SevenNet-l3i5 (machine-learned potential) predicts that Hg4TeSeS2 (Cm) has a compression modulus of 40 GPa.
r2SCAN meta-GGA predicts that Cd3Se2Te (No. 186) has an energy relative to the P3m1 ordering with 33% unlike pairs of 0.007 meV per atom.
GGA-PBEsol predicts that AsTaSe4 (No. 65) has a mass per unit volume of 6.580 g/cc, an avg. NN distance rNN of 2.557 Å, an a-axis length of 8.792 Å, a b lattice parameter of 8.956 Å, a unit cell dimension c of 3.665 Å and an average distance from the Se site to its 3 nearest neighbors of 2.593 Å.
MACE-MPA-0 (machine-learned potential) predicts that In3Al2P2As3 (No. 160) has a c44 of 22.47 GPa, a Poisson's ratio νH in the Hill approximation of 0.322, a Vickers hardness (empirical model) of 4.027 GPa, a longitudinal acoustic velocity (polycrystalline average) of 4.797 km s⁻¹, an aggregate shear-wave velocity VS of 2.459 km s⁻¹ and a Debye temperature from elastic constants of 277.5 K.
GGA-PBE predicts that ScGaN2 (No. 166) (-0.5% biaxial strain in the (0001) plane) has a cell volume per atom of 10.6 A^3/atom.
GGA-PBEsol predicts that ScCu2GaO4 (P-3m1) (remark: doubtful) has a reciprocal of the direction-averaged inverse hole effective mass of 1.166 m_0.
GFN1-xTB (tight binding) gives Ga5N4As (No. 119) a c44 of 45.71 GPa, a Poisson's ratio νH in the Hill approximation of 0.297, a Vickers hardness (empirical model) of 6.023 GPa, a longitudinal acoustic velocity (polycrystalline average) of 5.078 km s⁻¹, an aggregate shear-wave velocity VS of 2.731 km s⁻¹ and a Debye temperature from elastic constants of 369.0 K.
GGA-PBEsol gives C14 NbCo2 a N(E) within ~0.4 eV of EF of 1.477 states/eV per atom, a spin polarization near EF of -6.03 % and a largest atomic spin magnetic moment of 0.577 Bohr magnetons.
PET-OMat-S (machine-learned potential) gives Mn2OSe (No. 115) (+1% biaxial strain in the (001) plane) a cell volume per atom of 19.3 A^3/atom.
GGA-PBE gives Ba2FeSnO6 (No. 47) a theoretical energy gap of 0.00 eV.
GW (G0W0 from PBE) gives Ga2AlAs2Sb (No. 119) a theoretical energy gap of 0.85 eV.
rev-vdW-DF2 predicts that Zn4SnSe4Te (No. 160) has a formation energy per atom of -0.39 eV/atom.
PET-MAD-S 1.6 (machine-learned potential) gives Sc3GaN4 (P-6m2) a cell volume per atom of 12.8 A^3/atom.
GGA-PBE gives CoPd (P3m1) (+2% biaxial strain in the (11-20) plane) a net magnetic moment μ of 1.06 Bohr magnetons per atom. Measurements on unstrained CoPd (Fm-3m) find a saturation moment per atom of 1.16 μB (extrapolated to 0 K and infinite field, magnetic induction).
r2SCAN meta-GGA predicts that cubic LaAlO3 (Pm-3m) has a lowest optical phonon frequency at Γ (imaginary shown as negative) of 156.6 1/cm.
PET-OMAD-S (machine-learned potential) predicts that Zr4AlInN2 (P-6m2) has a lowest optical phonon frequency at Γ (imaginary shown as negative) of 66.76 1/cm.
PBE+D3(BJ) gives Ag2GaAlO4 (No. 12) (at 15 GPa) an average electron effective mass of 0.28 m_0.
PET-OMat-S (machine-learned potential) gives EuGe2-type BaSi2 a cell volume per atom of 25.7 A^3/atom. In experiments on it, the volume is 25.20 Å³/atom (diffraction).
revPBE predicts that RuMoN2 (No. 164) has a formation energy per atom of 0.07 eV/atom.
SCAN predicts that BiFe2AlO6 (No. 146) (-2.4% biaxial strain in the (0001) plane, other dimensions held) has an average electron effective mass of 1.72 m_0.
GGA-PBE gives Sc3InO6 (No. 146) (-2.4% uniaxial strain along [0001]) a strain energy per atom of 4.215 meV per atom and a uniaxial stress (tension positive) of -4.309 GPa.
GGA-PBEsol predicts that PbCd5S2Se4 (No. 8) has an average electron effective mass of 0.20 m_0.
DFT-LDA gives fluorite-type Al2Cu a cell volume per atom of 15.2 A^3/atom. Experiment gives Al2Cu (I4/mcm) a volume of 14.96 Å³/atom (diffraction).
GGA-PBE predicts that Na5Sb5P6H2 (No. 8) (+1.5% shear strain between [100] and [010]) has a reciprocal of the direction-averaged inverse hole effective mass of 0.727 m_0, a strain energy per atom of 0.187 meV per atom and a shearing stress of 0.169 GPa.